compound	symmetry	case	method	remark	result	experimental value
CuZr	No. 8	+0.8% uniaxial strain along [100]	DFT (PBEsol)	-	density of states within about 0.2 eV of the Fermi level 0.987 states/eV per atom; energy relative to the unstrained cell 0.208 meV/atom; uniaxial stress, positive in tension 0.530 GPa	-
Sn₂PbSi	No. 160	on the lattice of Sn2GeSi	DFT (PBE)	-	density of states within about 0.2 eV of the Fermi level 0.085 states/eV per atom	-
HfTiNb₂Si₄	No. 6	-1.5% biaxial strain in the (100) plane	rev-vdW-DF2	-	density of states within about 0.2 eV of the Fermi level 0.471 states/eV per atom	-
Cu₃Ag₃Sn₂	No. 6	-	PBE+D3	doubtful	density of states within about 0.2 eV of the Fermi level 0.372 states/eV per atom	-
rutile NbO2	P42/mnm	-	DFT (PBE)	-	density of states within about 0.2 eV of the Fermi level 0.502 states/eV per atom	-
PbSiCSn	Pmn21	-	DFT-LDA	-	density of states within about 0.2 eV of the Fermi level 0.370 states/eV per atom	-
LiPtCd₂	No. 225	-	r2SCAN meta-GGA	-	density of states within about 0.2 eV of the Fermi level 0.309 states/eV per atom; mean Fermi velocity 10.80 10⁵ m/s	-
LaRhGe3	I4mm	+3% biaxial strain in the (110) plane	optB88-vdW	-	density of states within about 0.2 eV of the Fermi level 0.315 states/eV per atom; energy relative to the unstrained cell 16.88 meV/atom; mean in-plane stress, positive in tension 4.150 GPa	-
α-Ti	No. 194	-	WC	-	density of states within about 0.2 eV of the Fermi level 1.069 states/eV per atom; mean Fermi velocity 2.726 10⁵ m/s	-
NaCl-type GdBi	-	+0.8% biaxial strain in the (111) plane	DFT (PBEsol)	doubtful: the average over energy may be far from the value at the Fermi level itself, and can even change the other way	density of states within about 0.2 eV of the Fermi level 0.198 states/eV per atom; mean Fermi velocity 3.935 10⁵ m/s; spin polarisation near the Fermi level -14.03 %	-
ZrPtSe₂Te₂	No. 10	-	PBE+D3(BJ)	-	density of states within about 0.2 eV of the Fermi level 0.323 states/eV per atom	-
WCoGe	No. 151	-	DFT (PBE)	-	density of states within about 0.2 eV of the Fermi level 0.807 states/eV per atom	-
K2AgGaH6	Fm-3m	at 9 GPa	PBE+D3(BJ)	-	density of states within about 0.2 eV of the Fermi level 0.088 states/eV per atom	-
Hf₃NbN₄	No. 166	-	RPBE	-	density of states within about 0.2 eV of the Fermi level 0.339 states/eV per atom	-
In₂AlAsSb₂	No. 156	on the lattice of Ga2AlAsSb2	PBE+D3	-	density of states within about 0.2 eV of the Fermi level 0.044 states/eV per atom	-
Sn₂S₃Se	No. 156	-	r2SCAN meta-GGA	doubtful	density of states within about 0.2 eV of the Fermi level 0.080 states/eV per atom	-
A15 Ta₃Au	-	-	rSCAN	-	density of states within about 0.2 eV of the Fermi level 1.349 states/eV per atom	-
SnSb	No. 123	+1.5% uniaxial strain along [110]	DFT (PBEsol)	-	density of states within about 0.2 eV of the Fermi level 0.568 states/eV per atom	-
NbW₂CN₂	No. 5	+2.25% shear strain between [100] and [010]	r2SCAN meta-GGA	-	density of states within about 0.2 eV of the Fermi level 0.295 states/eV per atom; energy relative to the unstrained cell 3.709 meV/atom; shear stress 5.103 GPa	-
HfZr₃C₄	No. 12	-3% biaxial strain in the (010) plane	RPBE	-	density of states within about 0.2 eV of the Fermi level 0.144 states/eV per atom; energy relative to the unstrained cell 38.45 meV/atom; mean in-plane stress, positive in tension -16.38 GPa	-
NiPt	No. 221	on the lattice of NiHg	DFT (PBE)	-	density of states within about 0.2 eV of the Fermi level 1.579 states/eV per atom; spin polarisation near the Fermi level -77.22 %; largest spin moment on one atom 0.936 μB	unstrained Ni0.5Pt0.5 (alloy, Fm-3m): ordered moment = 0.28 μB (for Ni, magnetic diffuse neutron scattering)
Mo4FeCoB4	P4/m	+2% biaxial strain in the (110) plane, other dimensions held	revPBE	-	density of states within about 0.2 eV of the Fermi level 0.583 states/eV per atom; spin polarisation near the Fermi level -6.35 %; largest spin moment on one atom 2.017 μB	-
Au	No. 225	-	DFT (PBE)	-	density of states within about 0.2 eV of the Fermi level 0.292 states/eV per atom; mean Fermi velocity 13.25 10⁵ m/s; shear modulus (Hill average) 18.43 GPa; Young's modulus (Hill average) 52.99 GPa; elastic constant C11 155.0 GPa; elastic constant C12 133.4 GPa	shear modulus = 28.5 GPa (polycrystal, hard-drawn), Young's modulus = 79 GPa, C11 = 186 GPa (single crystal, 298 K, adiabatic), C12 = 157 GPa (single crystal, 298 K, adiabatic)
BaSrNb2O6	P4/mmm	-	WC	-	density of states within about 0.2 eV of the Fermi level 0.259 states/eV per atom	-
zinc-blende SnGe	-	-1.5% biaxial strain in the (001) plane	DFT-LDA	-	density of states within about 0.2 eV of the Fermi level 0.018 states/eV per atom; energy relative to the unstrained cell 3.883 meV/atom; mean in-plane stress, positive in tension -1.570 GPa	-
MnP-type NiGe	-	-	AM05	-	density of states within about 0.2 eV of the Fermi level 0.299 states/eV per atom	-
Mo₃Mn₃Pt₂	No. 187	+2.4% uniaxial strain along [1-100]	DFT (PBEsol)	-	density of states within about 0.2 eV of the Fermi level 0.968 states/eV per atom; energy relative to the unstrained cell 6.770 meV/atom; uniaxial stress, positive in tension 6.515 GPa	-
Ca₂SnPBr₃	No. 123	+1.5% uniaxial strain along [100]	DFT (PBEsol)	-	density of states within about 0.2 eV of the Fermi level 0.129 states/eV per atom; energy relative to the unstrained cell 1.669 meV/atom; uniaxial stress, positive in tension 1.224 GPa	-
Sc₃CoBC₃	No. 8	-	DFT (PBE)	-	density of states within about 0.2 eV of the Fermi level 0.459 states/eV per atom	-
TaNbNi₂Al₄	No. 8	at 2.5 GPa	WC	-	density of states within about 0.2 eV of the Fermi level 0.751 states/eV per atom	-
Fe2Co3Ni3	P-4m2	+1% biaxial strain in the (001) plane	DFT-LDA	doubtful	density of states within about 0.2 eV of the Fermi level 0.824 states/eV per atom	-
CsCl-type VMn	-	-	r2SCAN meta-GGA	-	density of states within about 0.2 eV of the Fermi level 0.262 states/eV per atom; mean Fermi velocity 5.748 10⁵ m/s	-